DFT results

Crystal  Space group  Functional  Remark  Calculated band gap [eV]  expt.
thallium vanadium oxide (Tl3V5O14)  P31m, no. 157  DFT-HSE06  -  2.92  -
K4(O2)6Cl  Im-3, no. 204  DFT-HSE06  -  1.44  -
rubidium barium molybdenum oxide (Rb2BaMo2O8)  R-3m, no. 166  GW (G0W0@r2SCAN)  -  7.37  optical gap = 4.4 eV (UV/Vis-NIR absorption edge)
MnPd9Sn2  P4/mmm  DFT-r2SCAN  -  0.00  -
barium samarium indium sulfide (Ba2SmInS5)  Cmc21, no. 36  r2SCAN+rVV10  4f levels left out  2.05  -
C19H14FNO2  P-1  DFT-HSE06  -  3.28  -
rubidium cerium manganese oxide (Rb2CeMnO4)  P2/m, no. 10  DFT-HSE06  -  2.91  -
CsZnCmS3  Cmcm  DFT-HSE06  -  3.56  -
ytterbium copper antimonide (YbCuSb)  P63/mmc, no. 194  DFT-HSE06  -  0.00  -
intermetallic Ca6IrZn  Amm2, no. 38  DFT-r2SCAN  -  0.00  -
nickel copper nitride (Ni6Cu2N)  Fm-3m, no. 225  DFT-r2SCAN  -  0.00  -
vanadium molybdenum sulfide (V2MoS6)  C2/m, no. 12  r2SCAN+rVV10  -  0.00  -
silver cadmium aluminum selenide (AgCd2AlSe4)  I-42m, no. 121  r2SCAN+rVV10  -  1.29  -
Sr4As2Se  Fd-3m, no. 227  r2SCAN+rVV10  -  1.18  -
La3Ag3Sb4  I-43d  DFT-HSE06  -  0.81  -
rubidium silver indium arsenide (Rb2AgInAs2)  Ibam, no. 72  DFT-HSE06  -  0.85  -